Task: estimate the r2SCAN result for Sc4Ti2CO3N2 in P-3m1.
Answer: volume 11 Å³/atom

Q: What does r2SCAN+rVV10 give for PtCuAgS₂ in I4/mmm?
A: The volume is 17 Å³/atom.

Task: estimate the r2SCAN result for ZnAu₆Mn in P2₁/m.
Answer: volume 17 Å³/atom

Task: estimate the r2SCAN+U+rVV10 result for TiAsO3 in C2.
Answer: volume 13 Å³/atom

Q: What does r2SCAN+rVV10 give for SnIn₂ZnSb₄ in I4̄2m?
A: The volume is 33 Å³/atom.

Q: What does r2SCAN+rVV10 give for CuInGe2P4 in Pc?
A: The volume is 20 Å³/atom.

When YBO3 (Cmcm) is measured, the volume is 10.89 Å³/atom (diffraction).
Q: What does r2SCAN give for yttrium orthoborate in Pnma?
A: The volume is 12 Å³/atom.

Q: What does r2SCAN give for Be₅Mn₃Nb₃Mg in P3m1?
A: The volume is 13 Å³/atom.

Q: What does r2SCAN give for CoGdGe in P4/nmm?
A: The volume is 19 Å³/atom.

Experimentally, SiC (F-43m) has a volume of 10.35 Å³/atom (diffraction).
Q: What does r2SCAN give for 3C-SiC in F-43m?
A: The volume is 10 Å³/atom.

When CuGeO3 (Pmma) is measured, the volume is 11.95 Å³/atom (diffraction).
Task: estimate the r2SCANh result for copper metagermanate in Pnma.
Answer: volume 11 Å³/atom

Task: estimate the r2SCAN result for Fe₆CN₃ in P1.
Answer: volume 10 Å³/atom

Task: estimate the r2SCAN result for OsNa₂F₇ in P1̄.
Answer: volume 15 Å³/atom

Q: What does r2SCAN+rVV10 give for Bi₃Sn₂Ag in R3̄m?
A: The volume is 32 Å³/atom.

Q: What does r2SCAN+rVV10 give for Al₂SeF₄ in Amm2?
A: The volume is 16 Å³/atom.

Q: What does r2SCAN give for IrHfPtO₆ in Pmn2₁?
A: The volume is 11 Å³/atom.

Task: estimate the r2SCAN result for InCr₂Nb₃ in P4₂/mmc.
Answer: volume 17 Å³/atom

Q: What does r2SCAN give for SnHfBaTe₅ in Pm?
A: The volume is 37 Å³/atom.

Task: estimate the r2SCAN+U result for Pd₂NiF₆ in P2₁/c.
Answer: volume 13 Å³/atom

Task: estimate the r2SCAN result for BeMgSe₂ in I4̄2d.
Answer: volume 21 Å³/atom

Q: What does r2SCAN give for MoCu₃O₃ in I4/mmm?
A: The volume is 13 Å³/atom.

Q: What does r2SCAN give for AgPt₃Ti₂ in Pmc2₁?
A: The volume is 16 Å³/atom.

Q: What does r2SCAN+U give for CrFeO₃ in R3̄?
A: The volume is 11 Å³/atom.

Q: What does r2SCAN+U give for ZrMnO₃ in R3̄?
A: The volume is 12 Å³/atom.